Calculated properties

Experimentally, CsHgBr3 (P32) has a volume of 37.04 Å³/atom (296 K, diffraction). PBEsol predicts that CsHgBr3 [P63mc] has a volume per atom of 34.5 A^3/atom.